Computed values

Task: estimate the r²SCAN result for MgGeP2O8 in C2/m (+2% uniaxial strain along [001], other dimensions held) (remark: without LO-TO splitting).
Answer: highest Γ-point phonon frequency 1243 cm^-1

Q: What does r2SCAN+D3(BJ) give for BaSr5Si2O10 in Fmm2?
A: The highest Γ-point phonon frequency of the simulation cell is 945.4 cm^-1 and the mixing energy relative to Ba₃SiO₅ and Sr₃SiO₅ in the I4/mcm structure is 24.55 meV/atom.

Q: What does PET-MAD-S 1.6 (machine-learned potential) give for MoNbTa₂P₄ in P3m1, No. 156?
A: The volume is 15.4 Å³/atom.

Task: estimate the r²SCAN result for erbium dialuminide in P6/mmm, No. 191 (remark: doubtful).
Answer: formation enthalpy -0.54 eV/atom

Task: estimate the GGA-PBEsol result for InIr₃ in Pm-3m, No. 221 (on the lattice of Pt3In).
Answer: density of states within about 0.2 eV of the Fermi energy 1.095 states/eV per atom

Q: What does SCAN give for SnGeSi₄ in P3m1, No. 156 (+0.8% uniaxial strain along [0001])?
A: The density of states within about 0.4 eV of the Fermi energy is 0.076 states/eV per atom.

Task: estimate the LDA result for AlIn₂ScN₄ in R-3m, No. 166 (+3.6% biaxial strain in the (0001) plane).
Answer: calculated E_g 1.53 eV

Task: estimate the LDA+U result for half-Heusler BiPdEr.
Answer: volume 23.2 Å³/atom

In the lab, unstrained As (Cmce) shows a band gap of 0.29 eV (quoted from a scanning tunnelling study).
Q: What does rVV10 give for gray arsenic (-3% uniaxial strain along [11-20])?
A: The calculated E_g is 0.00 eV.

Task: estimate the r2SCANh result for AuSbO₄ in I-4, No. 82.
Answer: calculated E_g 3.02 eV

Task: estimate the PET-MAD-S 1.6 (machine-learned potential) result for RuNb₃N₄ in P-3m1, No. 164.
Answer: G_H 164.7 GPa, aggregate Young's modulus Y (VRH) 411.8 GPa, elastic stiffness coefficient c11 409.0 GPa, elastic stiffness coefficient c12 186.9 GPa, elastic stiffness coefficient c13 163.6 GPa and elastic stiffness coefficient c33 670.8 GPa

In the lab, CdS (F-43m) shows a volume of 24.81 Å³/atom (diffraction).
Task: estimate the vdW-DF2 result for cubic cadmium monosulfide in F-43m, No. 216.
Answer: volume 28.0 Å³/atom